[HISS+SOC] Li2Au2La (space group I4/mmm), ε_biax = -1.6% in the (001) plane: atomic volume = 21.1 Å^3/atom
[DFT (PBEsol)] SnPb4Se2Te3 (space group R-3m): atomic volume = 30.9 Å^3/atom
[DFT (r2SCAN)] TaV8 (space group I4/mmm), ε_biax = +0.75% in the (001) plane: atomic volume = 14.0 Å^3/atom
[DFT (PBEsol)] D03 Fe3Ge, ε_biax = -1% in the (110) plane: atomic volume = 11.0 Å^3/atom; vs experimental value: unstrained Fe3Ge (P63/mmc): volume 12.21 Å³/atom (diffraction)
[vdW-DF2] PbTa3 (space group I-42m): atomic volume = 22.1 Å^3/atom
[SevenNet-0 (machine-learned potential)] Ga4Pt2Mg3 (space group C2/m): atomic volume = 17.3 Å^3/atom
[r²SCAN+rVV10] Cr2Pt2AgAu3 (space group Fmmm): atomic volume = 15.9 Å^3/atom
[MACE-MPA-0 (machine-learned potential)] Mn2BeMgTe4 (space group R3m) (remark: not the ground state): atomic volume = 30.8 Å^3/atom
[DFT (r2SCAN)] V4W (space group I4/m): atomic volume = 13.8 Å^3/atom
[DFT (PBEsol)] HfCu2Se3 (space group C2/m): atomic volume = 20.1 Å^3/atom
[OFR2] Cu5Ta (space group P-62m): atomic volume = 12.5 Å^3/atom
[DFT (r2SCAN)] AgCu2Sn3S8 (space group R-3m): atomic volume = 21.5 Å^3/atom
[DFT (PBEsol)] SnPtHf6 (space group P-3): atomic volume = 19.9 Å^3/atom
[rVV10] C5H4F2OS2 (space group C2/c): atomic volume = 12.6 Å^3/atom
[DFT (PBEsol)] GaZnAu2Y4 (space group R-3m): atomic volume = 22.4 Å^3/atom
[DFT (r2SCAN)] LaIn2BiSe4 (space group P2/m), -1.2% biaxial strain in the (010) plane: atomic volume = 30.1 Å^3/atom
[DFT (PBEsol)] Ni5Nb (space group F-43m): atomic volume = 11.5 Å^3/atom
[DFT (PBEsol)] B19 IrW, +1.2% strain applied along the [001] axis: atomic volume = 14.8 Å^3/atom; vs experimental value: unstrained IrW (Pmma): volume 14.78 Å³/atom (diffraction)
[DFT (r2SCAN)] Al2In2BP5 (space group Cm): atomic volume = 20.3 Å^3/atom
[hybrid DFT (HSE06)] Cd5TaSc4 (space group P4/mmm): atomic volume = 21.2 Å^3/atom
[DFT (PBEsol)] Na3BrI2 (space group Cc): atomic volume = 40.4 Å^3/atom
[DFT (PBEsol)] Pd8CoFe2 (space group C2/m): atomic volume = 13.8 Å^3/atom
[vdW-DF2] AlB2-type CrB2 (space group P6/mmm), ε_biax = +2% in the (0001) plane (remark: doubtful: it relaxed to a cell whose proportions differ from the given one's by over 8%): atomic volume = 8.2 Å^3/atom; vs experimental value: unstrained CrB2 (P6/mmm): volume 7.82 Å³/atom (diffraction)
[hybrid DFT (HSE06)] HgZn4S2Te3 (space group Cm): atomic volume = 26.2 Å^3/atom